DFT results

BaTe3 (space group C2/m); HSE06; calculated bandgap 0.00 eV
SrSiN2 (space group I-42d); GW (G0W0 from HSE06); calculated bandgap 5.20 eV; vs measured: SrSiN2 (P21/c): band gap 4.2 eV (powder, diffuse reflectance)
CaMg2H6 (space group P4/mmm); vdW-DF-C09; cell volume per atom 11.8 A^3/atom
CuAl2-type FeGe2, at 3 GPa; r2SCAN; lattice parameter a 5.860 Å; c lattice constant 4.869 Å; mass density 7.989 g/cc; mean nearest-neighbor separation 2.498 Å; minimum distance from Ge to its nearest neighbors 2.529 Å; d_max from Ge to its first coordination shell 3.135 Å; vs measured: FeGe2 (tetragonal, I4/mcm) at ambient pressure: a = 5.9, c = 4.94 Å, density 7.7 g/cm³
AuCs2Cl (space group R3m); r2SCAN; formation energy -1.25 eV atom⁻¹
CaCu4P2 (space group R-3m); MACE-MPA-0 (machine-learned potential) (remark: without LO-TO splitting); highest phonon wavenumber at q = 0 (without LO–TO splitting) 270 1/cm
GaAgSTe (space group I212121); HISS; conduction-band effective mass 0.17 m0
ordered AlP0.5Sb0.5 (space group I-42d); PBEsol; calculated lowest direct band-gap energy E_dir 1.109 eV
TaNi3 (space group Pmmn); r2SCAN; formation energy -0.33 eV atom⁻¹
RuSrP (space group P4/nmm); HSE06; formation energy -0.98 eV atom⁻¹
AcSr2NaTeSe3 (space group Pm); r2SCAN (remark: doubtful); mh* (harmonic average over directions) 0.713 m0
PbLi2SSe2 (space group Cmc21); optB88-vdW; formation energy -0.80 eV atom⁻¹
AuLaTe2 (space group Pnnm); SevenNet-l3i5 (machine-learned potential) (remark: doubtful: it relaxed to a cell whose proportions differ from the given one's by over 8%); formation energy -1.03 eV atom⁻¹
ordered Sn0.8Ge0.1Si0.1 (space group I-4); HSE03; cell volume per atom 32.3 A^3/atom
BeNaAs (space group P4/nmm); WC; calculated lowest direct band-gap energy E_dir 1.362 eV
TaNbBi2 (space group Pmm2), +2% biaxial strain in the (010) plane; rev-vdW-DF2; cell volume per atom 23.9 A^3/atom